formula  space group  theory  remark  theoretical bandgap energy [eV]  experimental value
La2LuMgSi2O9F  P1  r2SCAN meta-GGA  -  5.05  -
CdAl2Se2S2  #166  HSE06+D3  -  2.71  -
Tl4GeS3  #11  vdW-DF3-opt2  -  0.54  -
Zn2Be8Se7S3  #3  r²SCAN+rVV10  -  3.01  -
Bi8Ge3O18  #9  HSE06 hybrid DFT  -  3.05  -
W3TeSe5  #8  HSE06 hybrid DFT  -  1.37  -
BiTe2  C2/m  r²SCAN+D4  -  0.00  -
GdCuMg14Se16  #42  r2SCAN meta-GGA  -  1.51  -
MgZnNiO3  #156  HSE06 hybrid DFT  -  4.02  -
Na2CuSbS4  #82  HSE06 hybrid DFT  -  1.88  -
Tm2CrO6  #15  HSE06 hybrid DFT  4f levels left out  3.05  -
CsTaN2  #122  HSEsol  -  3.23  CsTaN2 (Fd-3m): band gap = 2.2 eV (powder, diffuse reflectance)